cuprous oxide in Pn-3m, under biaxial strain of +4.5% in the (001) plane by PBE+D3 (remark: without LO-TO splitting) => top optical phonon 627 cm-1; vs lab value: unstrained Cu2O (cuprite, Pn-3m): highest zone-centre phonon 605 cm⁻¹ (single crystal, infrared reflectance with Kramers-Kronig transformation)